Crystal  Symmetry  Case  Theory  Remark  Result  measured
MgGeO2  P4/nmm  -  LDA  -  computed E_g 1.4 eV  -
Ge2O3  Cmcm  -  LDA  -  heat of formation -1.6 eV per atom  -
SnSiO4  C2  -  PBE  doubtful  conventional-cell β 90.66 deg  -
BiMgCs  P4/nmm  -  r2SCAN  -  bulk modulus B_0 17 GPa  -
GaS  -  free-standing 2D crystal, keeping the GaSe lattice  PW91  -  frequency of the lowest Γ-point optical mode (negative values denote imaginary frequencies) 67.30 cm-1  -
Ga2AsSb  Pmm2  under biaxial strain of +1.2% in the (100) plane  PBE  -  longest As bond length in the first coordination shell 2.562 Å; out-of-plane strain ε_⊥ for the (100) orientation -0.588 %  -
L12-ordered Au3Ag  -  -  BLYP  -  volume per atom 20 Å³/atom  -
SiGe  P-6m2  under biaxial strain of -0.8% in the (0001) plane  GFN1-xTB (tight binding)  -  computed E_g 0.2 eV  Si0.5Ge0.5 (alloy, amorphous): optical gap 1.45 eV (film, hydrogenated a-Si,Ge:H, about 50 at.% Ge, glow discharge, Tauc plot)
full-Heusler SnCo2Ti  -  -  PBEsol  -  volume per atom 14 Å³/atom  volume 14.02 Å³/atom (diffraction)
ZrHfN2  P-6m2  under biaxial strain of +3% in the (11-20) plane  PBEsol  -  electronic density of states near the Fermi level (within about 0.2 eV) 0.298 states/eV per atom  -
AlGa2PAs2  Pm  (001) biaxial strain, ε_∥ = +2%, ε_⊥ = 0  PBE  -  computed direct gap E_g,dir 0.978 eV  -
Sn2InAg9  P-6m2  -  PBE  -  lattice parameter along the a axis 3.097 Å; unit cell dimension c 28.81 Å; D_calc 9.180 g/cm3; nearest-neighbor distance averaged over all atoms 2.947 Å; minimum distance from Ag to its nearest neighbors 2.906 Å; longest Ag bond length in the first coordination shell 3.119 Å  -
FeNa2O4  Cmcm  under biaxial strain of -2.4% in the (001) plane  r2SCAN  -  computed E_g 1.3 eV  -
MgS  F-43m  -  PBEsol  -  hole effective mass (harmonic mean over directions) 0.662 m₀  -
CoMnP  P-62m  -0.75% uniaxial strain along [1-100]  PBEsol  -  lattice parameter along the a axis 5.739 Å; unit cell dimension c 3.397 Å; D_calc 7.412 g/cm3; nearest-neighbor distance averaged over all atoms 2.238 Å; minimum distance from Co to its nearest neighbors 2.173 Å; longest Co bond length in the first coordination shell 2.250 Å  -
BaB2ZrO6  R-3  -  PBEsol  -  electron effective mass m* 1.31 m₀  -
InGaAsP  Pmc21  -  PBE  -  lattice parameter along the a axis 4.125 Å; b-axis length 7.159 Å; unit cell dimension c 6.768 Å; D_calc 4.826 g/cm3; nearest-neighbor distance averaged over all atoms 2.461 Å  -
AlTi6SiC4  P-6m2  under biaxial strain of +2% in the (0001) plane  r2SCAN  -  out-of-plane strain ε_⊥ for the (0001) orientation -0.983 %  -
ReVTa  Imma  +1% uniaxial deformation along [001]  PBEsol  -  volume per atom 15 Å³/atom  -
diamond (C)  -  -  r2SCAN  -  volume per atom 6 Å³/atom  volume 5.67 Å³/atom (293 K, diffraction)
GeSiO4  Cmmm  +1% uniaxial deformation along [010]  rigid-ion Morse (force field)  without LO-TO splitting  highest phonon wavenumber at q = 0 (without LO–TO splitting) 994 cm-1  -
Y2Te2S  -  free-standing 2D crystal  PET-OMat-S (machine-learned potential)  -  heat of formation -1.5 eV per atom  -
rutile GeO2  -  -1% uniaxial deformation along [100]  PBEsol  -  ε(0) 14  unstrained GeO2 (P42/mnm): static permittivity 14.5 (single crystal, in the basal plane, infrared reflectance)
InAlSb2  Ima2  -  PBE+D3  -  volume per atom 33 Å³/atom  -
NiRhCo2  Cmmm  -  PBEsol  -  volume per atom 11 Å³/atom  -
AgCo  P-6m2  -  SevenNet-l3i5 (machine-learned potential)  -  volume per atom 15 Å³/atom  -
MgTiO3  C2/m  -  HSE06  -  computed direct gap E_g,dir 5.589 eV  MgTiO3 (R-3): band gap 3.7 eV (298 K)
Mo2ZrO8  -  free-standing 2D crystal  HSE06@PBE  -  computed E_g 5.1 eV  -
SnSi4  R3m  (0001) biaxial strain, ε_∥ = +1.5%, ε_⊥ = 0  r2SCAN  -  E_strained − E_unstrained 6.226 meV atom⁻¹; mean in-plane stress σ_∥ (positive = tensile) 2.815 GPa  -
TiHfN2  P4/mmm  -  PBEsol  -  electronic density of states near the Fermi level (within about 0.2 eV) 0.393 states/eV per atom; average electron speed at the Fermi level 7.633 10⁵ m/s  -
B2 GaNi  -  (110) biaxial strain, ε_∥ = -3%, ε_⊥ = 0  PBEsol  without LO-TO splitting  highest phonon wavenumber at q = 0 (without LO–TO splitting) 268 cm-1  -
WMoN2  Pmm2  -  AM05  -  computed E_g 0.0 eV  -